| Formula | Symmetry | Case | Theory | Cell volume per atom [Å³/atom] | observed |
|---|---|---|---|---|---|
| hcp Mg | P63/mmc | at 8 GPa | RPBE | 20.0 | Mg (P63/mmc) at ambient pressure: volume = 23.79 Å³/atom (diffraction) |
| antifluorite sodium sulphide | Fm-3m | at 6 GPa | PBE+D3(BJ) | 19.3 | Na2S (Fm-3m) at ambient pressure: volume = 23.39 Å³/atom (diffraction) |
| CaAl2Si2-type BaMg2As2 | P-3m1 | - | PBEsol | 26.5 | - |
| NbMo2 | P-3m1 | - | PBEsol | 16.0 | - |
| cubic ZrCu2Zn | Fm-3m | - | r2SCAN+rVV10 | 14.5 | volume = 14.75 Å³/atom (diffraction) |
| zinc-blende CdTe | F-43m | - | PET-OMat-S (machine-learned potential) | 36.4 | volume = 34.01 Å³/atom (diffraction) |
| cubic Hg2S | Pn-3m | - | r2SCAN | 37.1 | - |
| aluminum arsenide | - | -0.8% biaxial strain in the (110) plane | PBE+D4 | 22.5 | unstrained AlAs (F-43m): volume = 22.67 Å³/atom (diffraction) |
| tetragonal ordered ZnSe0.5Te0.5 | P-4m2 | +1% uniaxial strain along [001] | Stillinger-Weber (force field) | 25.7 | - |
| rock-salt lithium iodide | - | - | MACE-MPA-0 (machine-learned potential) | 27.7 | volume = 27.00 Å³/atom (diffraction) |
| chalcopyrite Al0.5Ga0.5N | - | - | LDA | 10.9 | - |
| cubic magnesium silicide | Fm-3m | -1.5% uniaxial strain along [110] | r2SCAN | 20.9 | unstrained Mg2Si (Fm-3m): volume = 21.22 Å³/atom (diffraction) |
| calcium acetylide-I | I4/mmm | - | PBEsol | 15.5 | CaC2 (P-1): volume = 16.32 Å³/atom (diffraction) |
| tetragonal ordered In0.5Al0.5P | P-4m2 | -2.4% uniaxial strain along [100] | PBEsol | 22.5 | - |
| trigonal ditantalum silicide | P-3m1 | - | PET-OMat-S (machine-learned potential) | 17.8 | - |
| tetragonal CSi5 | I-4m2 | - | GFN1-xTB (tight binding) | 17.9 | - |
| rock-salt strontium telluride | - | - | PBEsol | 36.2 | - |
| c-boron arsenide | - | - | GFN1-xTB (tight binding) | 13.1 | volume = 13.63 Å³/atom (diffraction) |
| tetragonal InBN2 | P-4m2 | -1% biaxial strain in the (110) plane | PBEsol | 9.8 | - |
| trigonal lead metaantimonate | P-31m | at 12 GPa | vdW-DF-cx | 13.5 | PbSb2O6 (P-31m) at ambient pressure: volume = 14.54 Å³/atom (diffraction) |
| infinite-layer CaCuO2 | - | at 20 GPa | PBE+D3 | 10.3 | - |
| rutile stannic oxide | - | -1.6% biaxial strain in the (001) plane | PET-MAD-S 1.6 (machine-learned potential) | 11.8 | unstrained SnO2 (P42/mnm): volume = 11.92 Å³/atom (diffraction) |
| gamma-TiCu | P4/nmm | - | PBE | 14.5 | volume = 14.22 Å³/atom (diffraction) |
| rock-salt calcium sulphide | Fm-3m | at 4 GPa | r2SCAN | 21.9 | CaS (Fm-3m) at ambient pressure: volume = 23.03 Å³/atom (diffraction) |
| TaTiC | R3m | - | PET-OMat-S (machine-learned potential) | 13.6 | - |
| MgHgS2 | P-4m2 | - | PET-MAD-S 1.6 (machine-learned potential) | 24.3 | - |
| tetragonal Pt2CuAl | I-4m2 | - | PBEsol | 13.9 | - |
| hexagonal magnesium diboride | - | -1.6% uniaxial strain along [0001] | PBE | 9.5 | unstrained MgB2 (P6/mmm): volume = 9.68 Å³/atom (diffraction) |
| trigonal CaZn2Sb2 | P-3m1 | at 0.5 GPa | r2SCAN | 25.2 | CaZn2Sb2 (P-3m1) at ambient pressure: volume = 25.50 Å³/atom (diffraction) |
| B3 zinc(II) oxide | - | +1% biaxial strain in the (111) plane | PET-OMat-S (machine-learned potential) | 12.5 | unstrained ZnO (P63mc): volume = 11.90 Å³/atom (298 K, diffraction) |
| tetragonal Zr2Ni | I4/mcm | +1.2% uniaxial strain along [100] | PET-OMAD-S (machine-learned potential) | 17.7 | unstrained Zr2Ni (I4/mcm): volume = 18.47 Å³/atom (diffraction) |
| rhombohedral sodium azide | - | - | SevenNet-0 (machine-learned potential) | 15.3 | - |